Simulation summary

Compound, Symmetry, Case, Functional, Cell volume per atom [Å3/atom], expt.
In4GaP5, "P2_1, no. 4", -, r2SCAN, 25, -
RbZnSb, P63/mmc, -, PBE, 35, -
Nb2SCl3, "C2/m, no. 12", -, r2SCAN, 23, -
Ge, Fmmm, -, PBE, 19, Ge (Fd-3m): volume 22.63 Å³/atom (diffraction)
Na2SnTeO6, "R3, no. 146", -, r2SCAN, 13, Na2SnTeO6 (P21/c): volume 11.35 Å³/atom (diffraction)
CoS, "P6_3mc, no. 186", -, r2SCAN, 18, CoS (P63/mmc): volume 12.66 Å³/atom (diffraction)
LuCu5S4, "R3m, no. 160", -, HSE06, 17, -
PbSn2Br6, "C2/m, no. 12", -, r2SCAN+rVV10, 32, -
Ag2MgFe2S5, "Cm, no. 8", -, r2SCAN, 21, -
Li2PbI4, "I4/mmm, no. 139", -, r2SCAN+rVV10, 34, -
Nb2Zn, "I4/mmm, no. 139", -, r2SCAN, 17, -
SrIr3GaSi, P-6m2, -, r2SCAN, 17, -
Cs2AlH3, "Cmcm, no. 63", -, r2SCAN, 27, -
Mn3Ir, P63/mmc, -, r2SCAN, 14, -
HfCo3B2, "R-3m, no. 166", -, PBE, 10, HfCo3B2 (P6/mmm): volume 10.27 Å³/atom (diffraction)
NaAlF4, Cmcm, -, PBE, 12, volume 11.84 Å³/atom (diffraction)
BaAl2S4, "Fddd, no. 70", -, r2SCAN, 26, -
LaCo2, "R3m, no. 160", -, r2SCAN, 17, -
HfZr4SnSb3, C2/m, -, r2SCAN, 22, -
Mg(OH)2·H2O, "P1, no. 1", -, r2SCAN+rVV10, 8, -
VMnNi6, "P4/mmm, no. 123", -, r2SCAN+rVV10, 11, -
Zn2MnO3, Cm, -, r2SCAN+U, 12, -
Ba2EuSbO6, "R-3, no. 148", -, r2SCAN, 15, Ba2EuSbO6 (Fm-3m): volume 15.29 Å³/atom (diffraction)
perovskite PrCoO3, "Pnma, no. 62", -, r2SCAN+U, 11, volume 10.89 Å³/atom (diffraction)
IrPS, "Pmn2_1, no. 31", -, PBE, 16, -
Cu5ScS4, "P2/m, no. 10", without spin polarization, r2SCAN, 16, -
Pb2YSbO6, "C2/c, no. 15", -, HSE06, 14, "volume 14.33 Å³/atom (300 K, diffraction)"
Cs2RbNa(O2)2, "C2, no. 5", -, r2SCAN, 23, -
Nb2WB2, "Cmmm, no. 65", -, r2SCAN, 12, -
Pb2ScNbO6, "Cm, no. 8", -, r2SCAN+rVV10, 14, -
Bi3IrI2, C2/m, -, r2SCAN+rVV10, 32, -
Pt2InAl2, "P-3m1, no. 164", -, r2SCAN, 18, -